Calculated properties

[r2SCAN+rVV10] hexagonal Ga1 La1 Zn1 (P63/mmc): magnetic moment = 0.00 μB per atom
[r2SCAN, against HSE06's band edges] rhombohedral BiAlO3 (R3c), interstitial copper atom (Cu_{i}): defect's donor level, below the conduction-band bottom = 0.26 eV, defect's deepest level, from the nearer band edge = 1.79 eV, defect's acceptor level, above the valence-band top = 3.88 eV
[r2SCAN+rVV10] CaGa2Te4 (Cccm): density = 5.26 g/cm³, energy above competing phases = 22 meV/atom, cohesive energy = 3.42 eV/atom
[r2SCAN+rVV10] ZrAuGa2 (P4/mmm): magnetic moment = 0.00 μB per atom
[r2SCAN] orthorhombic Fe3 Pd5 (Cmmm): magnetic moment = 1.44 μB per atom
[r2SCAN] monoclinic F1 Na1 O4 P1 Y1 (C2/m): electronic permittivity by r2SCAN = 2.77
[r2SCAN+rVV10] monoclinic Cs2 Se5 Sn2 (C2/c): bulk modulus = 24 GPa
[r2SCAN, for its lowest face] alpha-EuB2O4: surface energy = 0.36 J/m², ionisation energy of the face = 1.58 eV
[r2SCAN] rhombohedral Al1 Co3 Y2 (R-3m): largest atomic moment = 1.72 μB, magnetisation = 0.45 T, size of the spin polarisation at Fermi level = 19 %, lead of parallel spins over the best other order = 9 meV per magnetic atom
[r2SCAN] orthorhombic Ba4 Ir1 O8 Ti1 (Cmmm): volume = 15.4 Å³ per atom
[r2SCAN] eta2-CuAl (C2/m): volume = 13.7 Å³ per atom; vs experiment: volume 14.03 Å³/atom (diffraction)
[the study of a defect (r2SCAN, against HSE06's band edges)] Zr3SnO8 (P-43m), interstitial Cl: defect's formation energy in mid-gap, under the growth that favours it = 6.18 eV, interstitial's formation energy in mid-gap, from its element = 4.98 eV
[r2SCAN] NdInO3 (Pnma), (001) surface: surface energy = 1.34 J/m²
[HSE06+D3] rhombohedral Al1 P1 Se1 Zn1 (R3m): formation energy = -0.74 eV per atom
[HSE06] orthorhombic Ag1 Cl5 Na4 (Immm): computed band gap = 4.28 eV
[r2SCAN+rVV10] GaSn2Bi (R3m): bulk modulus = 45 GPa
[r2SCAN+rVV10] orthorhombic Ni2 Sc7 Te2 (Imm2): density = 4.87 g/cm³, energy above competing phases = 7 meV/atom, cohesive energy = 4.73 eV/atom, states at Fermi level = 0.74 per eV per atom
[r2SCAN] NiCu8 (I4/mmm), (301) surface, no spin: work function = 4.88 eV
[r2SCAN+D4] rhombohedral Hf1 I6 Li2 (R-3), (01-12) surface plane: surface energy = 0.15 J/m²
[the tool for HSE06 with many-body dispersion] trigonal Mo2 O8 Zr1 (P-3m1), scheme: MBD-FI, parts: layers: exfoliation energy in HSE06 without a dispersion term = 3.9 meV/Å²
[r2SCAN] orthorhombic Ga1 La3 O6 (Cmc21): density = 6.12 g/cm³, energy above competing phases = -6 meV/atom, cohesive energy = 6.51 eV/atom
[r2SCAN+rVV10] Mg2CdSe3 (C2/m), neutral Se vacancy: change of the net moment by a vacancy = 0.00 μB
[r2SCAN0] triclinic F40 In8 Mg7 Mo1 (P-1) (remark: the magnetic order is undecided): largest atomic moment = 1.69 μB, magnetisation = 0.05 T
[DD-r2SCANH with spin-orbit coupling] monoclinic Bi1 Ca1 Cl1 O2 (P21/m): computed band gap = 5.39 eV
[r2SCAN] CsBeAsO4 (Pna21): magnetic moment = 0.00 μB per atom
[r2SCAN] rutile SnO2: density = 6.89 g/cm³, energy above competing phases = -510 meV/atom, cohesive energy = 4.81 eV/atom; vs experiment: density 7 g/cm³ (288 to 298 K), cohesive energy 4.7372 eV per atom (tetragonal, 0 K)
[r2SCANh] Sr7Bi12MgO38 (R3): computed band gap = 1.52 eV
[HSE06] rhombohedral Ag2 Ge1 O6 Te1 (R3): computed least direct gap = 2.11 eV, computed band gap with spin-orbit coupling = 2.06 eV, density = 6.54 g/cm³, energy above competing phases = -19 meV/atom
[r2SCAN] orthorhombic Ir3 Sn4 (Pnma): density = 12.68 g/cm³, energy above competing phases = 112 meV/atom, cohesive energy = 5.08 eV/atom, states at Fermi level = 0.14 per eV per atom
[r2SCAN] orthorhombic Hf4 N2 Zn1 (Cmcm), (0 2 3) surface plane: surface energy = 2.14 J/m²
[r2SCAN] FeAl2O4 (Fd-3m): bulk modulus = 208 GPa; vs experiment: bulk modulus 211 GPa
[r2SCAN] monoclinic Ge4 Lu4 Ni2 Pb1 (C2/m): magnetic moment = 0.00 μB per atom